compound	symmetry	system	theory	atomic volume [Å³/atom]	expt.
ZnGeC	P-3	-	DFT-r2SCAN	16.4	-
Y2GaP3 (yttrium gallium phosphide)	P2/m	no spin	r2SCAN+rVV10	22.1	-
Gd3Nb4O3 (gadolinium niobium oxide)	I4/mmm	-	DFT-r2SCAN	17.0	-
Zr7CN8	C2/m	-	DFT-r2SCAN	13.6	-
Rb6PbMgSc4S12	P-1	-	DFT-HSE06	24.8	-
baddeleyite titanium(IV) oxide	-	-	DFT-r2SCAN	9.7	volume 8.68 Å³/atom (diffraction)
ScZnPS	P3m1	-	DFT-r2SCAN	19.3	-
NiFe3O5F	P21	-	r2SCAN+U	10.2	-